First-principles data

compound, space group, case, theory, result, expt.
Ga₂B₃NAs₄, No. 160, -, r²SCAN-L, density of states within about 0.2 eV of the Fermi level 0.068 states/eV per atom, -
A15 Nb₃Al, No. 223, -, HISS, calculated band gap 0.00 eV, "band gap 0 eV (a metal, no gap)"
GeSnS₂Te₂, No. 164, -, BEEF-vdW, density of states within about 0.2 eV of the Fermi level 0.579 states/eV per atom, -
Ti₁₂CO₃N₂, No. 35, pressure: 2.5 GPa, r²SCAN+rVV10, density of states within about 0.4 eV of the Fermi level 0.503 states/eV per atom, -